Simulation summary

PET-MAD-S 1.6 (machine-learned potential) predicts that tetragonal Ge2NbSc2Ta in P-4m2 has an E_f of -0.70 eV/atom.
PBEsol gives La3LuO6 in P3m1 (+3.6% uniaxial strain along [0001]) an E_strain of 6.072 meV per atom and a uniaxial stress (+ tensile, − compressive) of 3.633 GPa.
mBEEF gives monoclinic Au2Bi2CsRb3 in Pm an E_f of -0.55 eV/atom.
r2SCAN gives tetragonal Ca5OSe4 in I-4m2 an E_f of -2.21 eV/atom.
r2SCAN predicts that BaZnO2 in Cmcm has a directionally averaged lattice thermal conductivity κL at 300 K of 5.073 W/m·K and an orientation-averaged phonon thermal conductivity at 300 K for isotopically pure material of 5.105 W/m·K.
MACE-MPA-0 (machine-learned potential) predicts that monoclinic ordered Mg0.5Hg0.5S in Cm has an E_f of -0.77 eV/atom.
PET-OMAD-S (machine-learned potential) gives cubic MoNi3 in Pm-3n a cell volume per atom of 11.7 Å3/atom. When MoNi3 (Pmmn) is measured, the volume is 11.90 Å³/atom (diffraction).
LDA gives MnMo4 in R-3m (remark: not the ground state) a magnetic moment per atom of 0.00 μ_B/atom.